First-principles data

TaBi2SbO10 in P4mm (at 1.5 GPa) was studied in WC, where its DOS within ~0.4 eV of E_F equals 0.378 states/eV per atom.
Within GGA-PBEsol, TiV in Pmmn, #59 (constrained to the TiTa lattice) (remark: doubtful) is found to have a Fermi velocity averaged over the Fermi surface of 2.077 10⁵ m/s.
Within r²SCAN+rVV10, Ge2Ga2Te5 in P-3m1 (+3% biaxial strain in the (0001) plane, other dimensions held) is found to have an average nearest-neighbor distance ⟨d_NN⟩ of 2.854 Å, a shortest center-to-vertex distance in the Te coordination polyhedron of 2.756 Å and a largest Te–ligand distance in the first coordination shell of 3.129 Å.
Within GGA-PBE, KBiTi₂O₆ in Pmm2, #25 (constrained to the KBiHf₂O₆ lattice) is found to have an average nearest-neighbor distance ⟨d_NN⟩ of 2.049 Å and a mean bond length between the Ti site and its 6 nearest neighbours of 2.105 Å.
Ba₂TiSnO₆ in P4/mmm, #123 (+1.2% strain applied along the [001] axis) was studied in GGA-PBE (remark: doubtful), where its hole eff. mass (directional harmonic avg.) equals 1.337 m₀.
Ba3ZrHf2O9 in P4/mmm was studied in r²SCAN+rVV10, where its effective mass of electrons equals 0.55 m₀.
HfTi₂SiO₈ in Pmmm, #47 (at p = 2.5 GPa) was studied in GGA-PBE, where its hole eff. mass (directional harmonic avg.) equals 2.295 m₀.
SnPbCd2Zn4Te8 in Pm (-1.2% biaxial strain in the (010) plane) was studied in GGA-PBE, where its strain-induced change in total energy equals 1.496 meV/atom and its average in-plane stress (tensile positive) equals -0.520 GPa.
Within TPSS, bcc elemental iron in Im3̄m, #229 (starting from a body-centered cubic lattice) is found to have a magnetic moment of 2.32 μ_B/atom. Experiment gives it a saturation moment per atom of 2.22 μB (magnetization).
Within MACE-MPA-0 (machine-learned potential), CsLiNb2O6 in P4/mmm is found to have an E_f of -2.39 eV per atom.
TaWN₂ in P3m1, #156 (biaxial ε_∥ = +1.5%, (0001) plane) was studied in GGA-PBE, where its strain perpendicular to the (0001) plane equals -1.341 %.
Within PBE+D3(BJ), PbSiBr6 in C2 is found to have a computed band-gap energy of 2.01 eV.
Within MACE-MPA-0 (machine-learned potential), ordered W₀.₅Mo₀.₅N in P3m1, #156 (uniaxial [0001] strain of +2.25%, laterally clamped) (remark: without LO-TO splitting) is found to have a highest phonon wavenumber at q = 0 (without LO–TO splitting) of 504 cm^-1.
Within LAK, PbCaHfSnO₆ in F4̄3m, #216 is found to have a computed band-gap energy of 4.09 eV.
FeNi5 in P-3m1 (at 8 GPa) was studied in GGA-PBEsol, where its DOS within ~0.2 eV of E_F equals 1.340 states/eV per atom, its spin polarization ratio near the Fermi energy equals -73.58 % and its largest local magnetic moment (spin contribution) equals 2.504 μ_B.
Within GGA-PBE, Ba₂GeMoO₆ in P4/mmm, #123 is found to have a crystal density of 6.678 g/cm³, an average nearest-neighbor distance ⟨d_NN⟩ of 2.175 Å, a unit-cell parameter a of 4.020 Å, a cell length c of 8.298 Å and a mean bond length between the Ge site and its 6 nearest neighbours of 2.051 Å.